DFT results

| compound | symmetry | case | lab value | functional | remark | result |
|---|---|---|---|---|---|---|
| NiFeMn | P3m1, #156 | -1.5% [0001] uniaxial strain | - | MEAM (force field) | - | E_strain 1.707 meV/atom; axial stress under uniaxial loading (tensile positive) -3.104 GPa |
| Ir2VSr3O9 | P6_3/mmc, #194 | - | - | PBE+U | - | net magnetic moment μ 0.07 Bohr magnetons per atom |
| TaLiO3 | R-3c, #167 | - | TaLiO3 (R3c): smallest direct gap = 4.9 eV (298 K) | LDA | - | calculated Eg (direct) 3.242 eV |
| Hf5Ge3 | P63/mcm | - | - | PET-OMat-S (machine-learned potential) | - | volume 19.2 Å³/atom |
| ZnSiN2 | R3m, #160 | - | - | PET-MAD-S 1.6 (machine-learned potential) | - | elastic stiffness constant C44 81.86 GPa |
| FeCr3Zn2O8 | C2/m, #12 | - | - | PBE+U | - | formation energy -2.14 eV atom⁻¹ |
| ZnHg | P4/mmm, #123 | - | - | LDA | - | crystallographic density Dx 12.27 g/cm³; nearest-neighbor distance averaged over all atoms 2.780 angstrom; unit cell dimension a 3.599 angstrom; c 2.780 angstrom; average nearest-neighbor distance at the 14-coordinate Hg site 3.082 angstrom |
| HfZrTi2Si2Ge2 | Pm | -2% biaxial strain in the (100) plane | - | MACE-MPA-0 (machine-learned potential) | - | volume 16.3 Å³/atom |
| MgZnO2 | Pmc21 | +1% uniaxial strain along [100] | - | GGA-PBEsol | - | E_strain 0.437 meV/atom; axial stress under uniaxial loading (tensile positive) 1.202 GPa |
| CrCl3 | - | sheet | - | HSE06 | - | net magnetic moment μ 0.75 Bohr magnetons per atom |
| Ni10EuP2 | P4/nmm, #129 | - | - | PBE+U | - | unit cell dimension a 8.199 angstrom; c 4.645 angstrom |
| Ge2STe | Pm, #6 | biaxial ε∥ = +0.8%, (001) plane | - | GGA-PBE | - | longest Ge bond length in the first coordination shell 2.551 angstrom; ε⊥ (normal to the (001) plane) -0.034 % |
| Ni2CoFeB4 | Pm, #6 | - | - | rSCAN | - | calculated energy gap 0.00 eV |
| Cs3RbClI3 | R-3m | -1% biaxial strain in the (10-10) plane | - | GGA-PBEsol | - | E_strain 0.734 meV/atom; average in-plane normal stress (+ tensile, − compressive) -0.276 GPa |
| GaInS2 | P-6m2, #187 | - | - | PBE+D3 | - | elastic stiffness constant C13 13.28 GPa; elastic stiffness constant C33 49.90 GPa; elastic stiffness constant C44 11.76 GPa; Poisson's ratio (Hill) 0.259 |
| MgCdTe2 | P-4m2 | +2.4% uniaxial strain along [001] | - | PBE+D3(BJ) | - | calculated Eg (direct) 1.559 eV |
| TiMg2SiO6 | R3, #146 | - | - | GGA-PBEsol | - | elastic stiffness constant C13 87.06 GPa; elastic stiffness constant C33 291.2 GPa; elastic stiffness constant C44 88.34 GPa; Poisson's ratio (Hill) 0.268; polycrystalline longitudinal sound velocity 9.085 km/s; transverse elastic wave velocity in the polycrystal 5.113 km/s |
| Sn2Cu3Pd3 | R-3m, #166 | - | - | r²SCAN | - | mean density of states in a window of roughly ±0.2 eV centred on EF 0.333 states/eV per atom |
| MnIrO4 | Cmmm, #65 | - | - | rSCAN | not the ground state; doubtful | mean density of states in a window of roughly ±0.2 eV centred on EF 0.333 states/eV per atom; spin polarization near EF 66.61 %; maximum local spin moment 2.936 Bohr magnetons |
| Zr3Hf2Ti3Si8 | Pmm2, #25 | - | - | GGA-PBEsol | doubtful: it includes the strain energy of another functional's geometry | formation energy -0.57 eV atom⁻¹ |
| Ba2PNbO6 | P4/mmm | - | - | GGA-PBE | - | crystallographic density Dx 5.892 g/cm³; nearest-neighbor distance averaged over all atoms 2.176 angstrom; unit cell dimension a 4.076 angstrom; c 8.391 angstrom; average nearest-neighbor distance at the 6-coordinate P site 2.098 angstrom |
| LaBi2FeO6 | R3 | - | - | GGA-PBE | - | volume 15.7 Å³/atom |
| HgMgS2 | P-4m2, #115 | cell parameters taken from CdHgS2 | - | LDA | - | directionally averaged hole effective mass (harmonic mean) 0.278 m0 |
| cubic AlAs | - | biaxial ε∥ = -1%, (001) plane | unstrained AlAs (F-43m): electron mass = 0.71 m_e (low temperature) | GLLB-SC | - | average electron effective mass 0.33 m0 |
| Cd2ZnS2Se | I-4m2 | +1% biaxial strain in the (001) plane | - | PET-OMat-S (machine-learned potential) | - | lowest Γ-point phonon frequency excluding acoustic modes (imaginary reported as negative) 45.78 cm⁻¹ |
| LuRbSe2 | R-3m, #166 | +1.5% [0001] uniaxial strain | - | HSE06 | - | calculated Eg (direct) 3.375 eV |
| SiO2 | P6222 | - | volume = 13.23 Å³/atom (diffraction) | BLYP | - | volume 14.2 Å³/atom |
| Al2GaInO6 | R3, #146 | - | - | GGA-PBEsol | - | θD from the mean sound velocity 652.1 K |
| CoPdMn2 | Pmmm, #47 | - | - | GGA-PBE | not the ground state | mean density of states in a window of roughly ±0.2 eV centred on EF 1.467 states/eV per atom; mean magnitude of the group velocity on the Fermi surface 2.547 10⁵ m/s; spin polarization near EF -4.27 %; maximum local spin moment 2.471 Bohr magnetons |
| AlCuMn6C2 | P4/mmm, #123 | - | - | GGA-PBEsol | - | elastic stiffness constant C13 89.50 GPa; elastic stiffness constant C33 404.2 GPa; elastic stiffness constant C44 83.70 GPa; maximum local spin moment 2.238 Bohr magnetons |
| LaNaS2 | R-3m, #166 | at p = 4.5 GPa | - | PBE0@PBE | - | calculated Eg (direct) 4.376 eV |
| PbSe | - | sheet, +1% in-plane biaxial strain | - | MACE-MPA-0 (machine-learned potential) | - | E_strain 2.053 meV/atom; average in-plane stress σ2D (+ tensile, − compressive) 0.657 N/m |